Simulation summary

r2SCAN+D3(BJ) run on cubic SnGe4SiN8 (space group #216), neutral missing N atom (v_N) (next to 3 Ge and 1 Si), 28-atom cell, chemical potentials of the pure elements finished: ΔEf = 3.8 eV
TM run on tetragonal AlHf4P (space group #124), Ti-on-Hf substitution (Ti_Hf), 1 out of 16 finished: N(E) within ~0.4 eV of EF = 0.626 states/eV per atom
rVV10 run on trigonal ULi2Br6 (space group #163), freestanding sheet, 2 ML (remark: not the ground state; doubtful) finished: cleavage energy = 0.2 J/m²
TASK run on ytterbium chromite orthochromite, neutral interstitial Li (Li_i), supercell size: 40 atoms (remark: 4f levels left out; 4f moments left out) finished: net spin magnetic moment per cell = 25 μB, largest on-site spin moment = 3.118 μB
DFT (PBEsol) run on monoclinic silicon dioxide (space group #12), As-on-O substitution (As_O) (site 8 of 8), 1 out of 24 finished: net spin magnetic moment per cell = 1 μB, largest on-site spin moment = 0.403 μB
HSE06 hybrid DFT run on hexagonal CoZrC (space group #189), (10-10) face, 20.6 Å thin film finished: computed band gap Eg = 0.0 eV
AM05 run on Ni3Sn2 (space group C2/m), Al substituting for Sn (6-fold site), 1 in 12 (remark: doubtful: it includes the strain energy of another functional's geometry) finished: ΔE_sub = -0.4 eV
HSE06 hybrid DFT run on Co5RuNi6Cu3 (space group P31m) (remark: doubtful) finished: atomic volume = 12 Å3/atom
PBEsol+D3(BJ) run on monoclinic Al2Ga3InP6 (space group #5), (100) face, 5.9 Å thin film finished: electron affinity χ = 5.0 eV
DFT-LDA run on tetragonal ordered Sn0.8Ge0.2Te (space group #79), (110) face, 13.9 Å thin film finished: computed band gap Eg = 0.9 eV
DFT (PBEsol) run on rhombohedral Zn2AgBa (space group #166) finished: stiffness matrix element C13 = 21.25 GPa, stiffness matrix element C33 = 58.26 GPa, stiffness matrix element C44 = 7.98 GPa, Hill-averaged Poisson ratio = 0.352, longitudinal wave velocity of the polycrystalline aggregate = 3.170 km s⁻¹, speed of sound (shear waves, polycrystal) = 1.513 km s⁻¹
DFT-LDA run on tetragonal TlFe2S2 (space group #139), Mn-on-Fe substitution (Mn_Fe), 1 out of 10 finished: N(E) within ~0.4 eV of EF = 0.459 states/eV per atom
PBEsol+DMFT run on δ′-dititanium nitride (space group #141), vanadium-on-Ti substitution, V doping level: 25% finished: highest long-lived on-site d-electron moment in the paramagnetic (PM) phase = 0.250 μB, largest equal-time local magnetic moment of any d shell = 1.898 μB
DFT-LDA run on tetragonal Bi2Sc4O (space group #139), (100) face, 10.7 Å thin film finished: N(E) within ~0.2 eV of EF = 1.009 states/eV per atom
SevenNet-l3i5 (machine-learned potential) run on orthorhombic AuSrP (space group #36) finished: atomic volume = 25 Å3/atom
r2SCAN meta-GGA run on trigonal CuZr6Te2 (space group #157) finished: lattice parameter along the a axis = 7.656 Å, c lattice constant = 3.815 Å
r2SCAN+rVV10 run on triclinic Ge7SbSSe6Te (space group #1), two widely spaced dopants finished: computed largest gap near EF = 0.475 eV, computed energy gap between occupied and unoccupied states = 0.000 eV
MACE-MPA-0 (machine-learned potential) run on trigonal WNb3CN3 (space group #156) finished: E_form = -0.7 eV per atom
MVS run on tetragonal PtU2C2 (space group #139) finished: net spin moment = 0.7 μB/atom
DFT (PBEsol) run on tetragonal MnYSiN (space group #129), (100) face, 3.6 Å thin film finished: specific surface energy = 1.8 J/m²
MACE-MPA-0 (machine-learned potential) run on tetragonal Cr5TiSi2 (space group #115) finished: incompressibility = 219 GPa
r2SCAN+SOC run on triclinic In3Rh2La3 (space group #2), neutral missing La atom (v_La) (14-fold site), supercell size: 32 atoms finished: N(E) within ~0.4 eV of EF = 0.549 states/eV per atom
DFT-LDA run on triclinic AgCN4H4 (space group #2), neutral missing H atom (v_H) (site 3 of 4), supercell size: 40 atoms finished: computed energy gap between occupied and unoccupied states = 0.858 eV
SevenNet-0+D3(BJ) (machine-learned potential) run on orthorhombic Sn2CaO3 (space group #62) finished: atomic volume = 18 Å3/atom
WC run on NaLi3B4C4 (space group P-6m2) finished: N(E) within ~0.4 eV of EF = 0.047 states/eV per atom
mBEEF run on orthorhombic rubidium metavanadate (space group #57), (010) face, 11.3 Å thin film finished: E_vac − E_VBM = 6.6 eV
SCAN run on tetragonal Sc5SiS4 (space group #87) (remark: doubtful: it includes the strain energy of another functional's geometry) finished: E_form = -1.9 eV per atom
HSE06 hybrid DFT run on trigonal W5V5Ti2 (space group #156), neutral W antisite on the Ti site (W_Ti) (14-fold site), 36-atom cell, chemical potentials of the pure elements (remark: doubtful: it includes the strain energy of another functional's geometry) finished: ΔEf = -0.4 eV
DFT (PBEsol) run on tetragonal InIr4Ca2Ge3 (space group #115) finished: stiffness matrix element C33 = 209.1 GPa, stiffness matrix element C44 = 35.35 GPa, Hill-averaged Poisson ratio = 0.369
HSE06 hybrid DFT run on trigonal germanium monosulfide (space group #156), freestanding sheet, 2 ML finished: computed lowest direct bandgap = 2.522 eV; vs lab value: bulk GeS (Pnma): smallest direct gap = 1.59 eV (single crystal, 295 K, photoreflectance)
r2SCAN meta-GGA run on Hf5CuZn4 (space group P4/mmm), (110) surface, 9.2 Å film finished: N(E) within ~0.2 eV of EF = 0.947 states/eV per atom
DFT (PBEsol) run on Pb4SSe2Te (space group R3m) finished: E_form = -0.5 eV per atom